First-principles data

- GeSi2O6 (C2, #5), -1.2% uniaxial strain along [001]: rigid-ion Morse (force field) volume 13.6 Å^3/atom
- matlockite-type BaFI (P4/nmm): PET-OMat-S+D3(BJ) (machine-learned potential) volume 28.9 Å^3/atom; vs expt.: volume 28.74 Å³/atom (diffraction)
- antifluorite Li2Te (Fm-3m, #225), -4.5% uniaxial strain along [001]: PET-OMAD-S (machine-learned potential) volume 21.8 Å^3/atom; vs expt.: unstrained Li2Te (Fm-3m): volume 22.93 Å³/atom (diffraction)
- Si3Ge2Sn (P3m1, #156), +0.5% biaxial strain in the (0001) plane: LDA volume 22.5 Å^3/atom
- ordered Sc0.75In0.25N (Pm-3m, #221): r2SCAN volume 11.8 Å^3/atom
- zircon-type ScPO4 (I41/amd): MACE-MPA-0 (machine-learned potential) volume 10.9 Å^3/atom; vs expt.: volume 10.43 Å³/atom (diffraction)
- ordered Si0.5Sn0.5 (P3m1, #156): optB88-vdW volume 27.8 Å^3/atom
- cubic K2TeBr6 (Fm-3m): PBEsol volume 33.3 Å^3/atom; vs expt.: volume 34.47 Å³/atom (diffraction)
- Al3Zr3Y2 (Amm2, #38), +2% biaxial strain in the (010) plane: PBE volume 22.9 Å^3/atom
- LaYAl2O6 (R32), -2.4% biaxial strain in the (0001) plane: PBEsol volume 10.1 Å^3/atom
- WTiO5 (Amm2, #38): PBEsol volume 12.9 Å^3/atom
- Ca3Al2N4 (C2/c), +2% uniaxial strain along [001]: PBE volume 13.7 Å^3/atom; vs expt.: unstrained Ca3Al2N4 (C2/c): volume 13.42 Å³/atom (293 K, diffraction)
- Pd2BaP2 (I4/mmm, #139), started as C2/m: PBE volume 19.9 Å^3/atom
- L12 Al3Sc, +1.5% biaxial strain in the (001) plane: LDA volume 16.7 Å^3/atom
- Pt2Ni2SiGe3 (Pm), +3.6% uniaxial strain along [010]: PBEsol volume 14.8 Å^3/atom
- hexagonal La2O3 (P-3m1, #164): r2SCAN volume 16.4 Å^3/atom; vs expt.: La2O3 (Ia-3): volume 18.62 Å³/atom (diffraction)
- ScGe2SbTe5 (P3m1, #156), +0.5% uniaxial strain along [1-100]: rev-vdW-DF2 volume 29.2 Å^3/atom
- WGe (P-6m2, #187): PET-OMat-S (machine-learned potential) volume 15.9 Å^3/atom
- Zr5CP4 (R-3m, #166), at 6 GPa: PET-OMat-S (machine-learned potential) volume 16.7 Å^3/atom
- PbTiBa2O6 (Fm-3m, #225): optB88-vdW volume 14.7 Å^3/atom
- NiPdPtFe (Pmmm, #47): PBEsol volume 13.1 Å^3/atom
- Be3Na2S4 (P-6m2, #187), +2.4% biaxial strain in the (0001) plane: PET-OMat-S (machine-learned potential) volume 21.3 Å^3/atom
- Mn9SrP5 (P63/mmc, #194): PBE volume 13.4 Å^3/atom
- Ge2SnTiO6 (Fm-3m, #225), at 3 GPa: PBE volume 12.4 Å^3/atom
- 2H-CuAlO2 (P63/mmc): LDA volume 9.6 Å^3/atom; vs expt.: volume 9.99 Å³/atom (diffraction)
- Hf3O (P312, #149): MACE-MPA-0 (machine-learned potential) volume 17.3 Å^3/atom
- PtCo2Fe3 (P4/mmm, #123), -0.75% biaxial strain in the (001) plane: MACE-MPA-0 (machine-learned potential) volume 12.5 Å^3/atom
- ordered CdSe0.5Te0.5 (C222, #21), C222 order: bond-order (force field) volume 30.6 Å^3/atom
- Ag4SrAs2 (R-3m, #166): SevenNet-l3i5 (machine-learned potential) volume 21.6 Å^3/atom
- paraelectric CsH2PO4, +1.5% biaxial strain in the (001) plane: PBE volume 15.6 Å^3/atom; vs expt.: unstrained CsH2PO4 (P21/m): volume 14.67 Å³/atom (diffraction)
- MgZn4O5 (Cm), +1% biaxial strain in the (100) plane: PET-OMAD-S (machine-learned potential) volume 11.9 Å^3/atom
- ordered Mo0.5W0.5O3 (P4mm, #99), +2.25% biaxial strain in the (001) plane: PET-MAD-S 1.6 (machine-learned potential) volume 14.4 Å^3/atom